Computed values

Task: estimate the PBEsol result for cubic Be4 O7 Te1 (F-43m).
Answer: volume 9.2 Å³/atom
Measurements on it find a volume of 9.06 Å³/atom (diffraction).

Q: What does SCAN+rVV10 give for SrCaC2O6 (R-3)?
A: The volume is 13.1 Å³/atom.
Experiment gives SrCaC2O6 (Pmc21) a volume of 12.24 Å³/atom (diffraction).